DFT results

According to rVV10, Hf1 S2 Ta1 Te2 [P3m1] has a bulk modulus K of 35 GPa.
According to DFT-HSE06, BeZn2SeTe2 [Imm2] has a theoretical minimum direct energy gap of 2.484 eV.
According to DFT-HSE06, Cd6 Sr1 Zn4 [P-6m2] has a DOS near E_F (about ±0.4 eV) of 0.260 states/eV per atom.
According to OFR2, O2 Y3 [R-3m] has a ΔE_f of -2.3 eV/atom.
At the DFT-PBEsol level, MgZn4Se4Te [Imm2] (-3.6% biaxial strain in the (001) plane) shows a strain energy of 14.99 meV/atom and an average in-plane normal stress (+ tensile, − compressive) of -2.791 GPa.
According to EAM (force field), CoNi3Cu4 [R3m] has a mean atomic volume of 11 Å3/atom.
At the rSCAN level, As1 Hf1 P1 Zr1 [P-6m2] shows a theoretical bandgap energy of 0.0 eV.
As measured, K2SnCl6 (Fm-3m) has a volume of 27.64 Å³/atom (diffraction). According to PET-OMat-S (machine-learned potential), antifluorite potassium hexachlorostannate(IV) has a mean atomic volume of 30 Å3/atom.
At the mBEEF level, Al1 Au1 Nb6 [Pm-3] shows a DOS near E_F (about ±0.2 eV) of 1.565 states/eV per atom.
At the DFT-HSE06 level, In2 Ir1 Mg4 Pd1 [P-6m2] shows a theoretical bandgap energy of 0.0 eV.
Experiment gives CaWO4 (scheelite, I41/a) a formation enthalpy of -1645.2 kJ/mol (298.15 K). According to DFT-r2SCAN, CaWO4 [P2/c] has a ΔE_f of -2.8 eV/atom.
According to DFT-PBEsol, Ca3Au2AgTl3 [P-62m] (+1.5% biaxial strain in the (0001) plane) (remark: doubtful) has a DOS near E_F (about ±0.2 eV) of 0.554 states/eV per atom and a strain energy of 3.016 meV/atom.
At the DFT-r2SCAN level, Ti5Co4Al [P4/mmm] (remark: doubtful: it includes the strain energy of another functional's geometry) shows a ΔE_f of -0.4 eV/atom.
At the ωB97X level, Br3 H1 [P21/m] shows an absorption edge at α = 10 μm⁻¹ of 7.037 eV, a power reflection coefficient at 589 nm of 6.837 %, a real refractive index (589 nm) of 1.708, a 589 nm extinction coefficient of 0.000, a real refractive index (193 nm) of 1.983 and a 193 nm extinction coefficient of 0.000.
At the revTPSS level, Fe1 O6 Sc1 Ti2 [R3] shows a DOS near E_F (about ±0.2 eV) of 0.318 states/eV per atom, a DOS spin polarization near E_F of -98.87 % and a largest on-site spin moment of 3.492 Bohr magnetons.
At the DFT-r2SCAN level, Al1 Fe1 Ge1 [I4mm] shows a polycrystalline longitudinal sound velocity of 6.413 km s⁻¹, a shear sound speed (polycrystalline) of 3.676 km s⁻¹ and a Debye temperature derived from elastic moduli of 517.7 K.
According to revTPSS, Co1 Mo1 Si1 [P4/nmm] (remark: doubtful: it includes the strain energy of another functional's geometry) has a total energy with respect to the Pnma structure of 78.29 meV/atom.
In the lab, unstrained TiO2 (brookite, Pbca) shows a band gap of 3.2 eV. According to DFT-HSE06, brookite titania (applied [001]–[010] shear of +3.38%) has a theoretical minimum direct energy gap of 3.840 eV.
At the DFT-HSE06 level, MgHgZn2Te4 [Aem2] shows a theoretical bandgap energy of 1.6 eV.
According to DFT-PBEsol, Au1 P1 Te1 [Cm] (under uniaxial strain of +2.4% in the [010] direction, other dimensions fixed) (remark: doubtful) has a mean Fermi speed of 6.445 10⁵ m/s.
According to DFT-HSE06, Al1 Co1 Ga1 La1 [Cmc21] has a DOS near E_F (about ±0.2 eV) of 0.318 states/eV per atom.
At the SG4 level, Pb6SiS8 [F-43m] shows a m_e* of 0.44 m0.
According to DFT-PBEsol, Ge1 Pb4 Si7 [P3m1] (pressurized to 2 GPa) has a mean atomic volume of 24 Å3/atom.
At the MACE-MPA-0 (machine-learned potential) level, In4 Sb2 Se1 Sn1 [I-42m] (remark: without LO-TO splitting) shows a maximum zone-center phonon frequency (no LO-TO splitting) of 179 cm⁻¹.